Within HISS, the (010) monoclinic CuRh$_{5}$ surface [No. 12] (film thickness 7.5 Å) is found to have a calculated VBM–CBM gap of 0.00 eV. hexagonal In$_{2}$IrZn [No. 194] was studied in optB88-vdW, where its calculated VBM–CBM gap equals 0.00 eV. Within HSE06, the (001) surface of SrCaAg3 [Cmcm] (9.3 Å film) is found to have a calculated VBM–CBM gap of 0.00 eV. the (110) tetragonal O$_{4}$PbZr surface [No. 109] (film thickness 9.8 Å) was studied in r2SCAN, where its calculated VBM–CBM gap equals 1.58 eV. A (001) film of AuAg4 (about 10 Å thick ({100} on the underlying cubic axes)) was studied in LDA (VWN), where its calculated VBM–CBM gap equals 0.00 eV. As measured, PbSnO3 (Fd-3m) has a band gap of 2.8 eV (powder, UV-vis diffuse reflectance). Within DD-r2SCANH, tetragonal PbSnO$_{3}$ (lead metastannate) [No. 140] is found to have a calculated VBM–CBM gap of 3.49 eV. The (010) surface of MgNiIn [Pnma] (8.6 Å film) was studied in HSE06, where its calculated VBM–CBM gap equals 0.00 eV. orthorhombic Ga$_{4}$ScZr [No. 44] was studied in HSE06, where its calculated VBM–CBM gap equals 0.00 eV. V14PdIr [Pm-3m] was studied in HSE06, where its calculated VBM–CBM gap equals 0.00 eV. hexagonal In$_{2}$La$_{3}$Mg$_{3}$Pd [No. 189] was studied in HSE06, where its calculated VBM–CBM gap equals 0.00 eV. monoclinic ordered Ga$_{0.75}$Al$_{0.25}$P$_{0.75}$As$_{0.25}$ [No. 6] was studied in r2SCAN0, where its calculated VBM–CBM gap equals 2.86 eV. The (010) surface of BaPtAuBiSb [P21/m] (9.6 Å film) was studied in HSE12s+SOC, where its calculated VBM–CBM gap equals 0.00 eV. Within PBEsol, the (10$\bar{1}$0) hexagonal In$_{2}$Mg$_{6}$Zn surface [No. 189] (film thickness 7.0 Å) is found to have a calculated VBM–CBM gap of 0.00 eV. In the lab, bulk CdSnO3 (Pnma) shows a band gap of 3.0 eV (powder). The (010) face of monoclinic CdSnO$_{3}$ (cadmium metastannate) [No. 11] (film thickness 8.1 Å) was studied in HSEsol, where its calculated VBM–CBM gap equals 2.20 eV. Within r2SCAN+D3(BJ), trigonal AgP$_{2}$ScSe$_{6}$ [No. 163] is found to have a calculated VBM–CBM gap of 1.75 eV. Within HSE06, the (101) tetragonal CaPRu surface [No. 129] (film thickness 10.4 Å) is found to have a calculated VBM–CBM gap of 0.00 eV.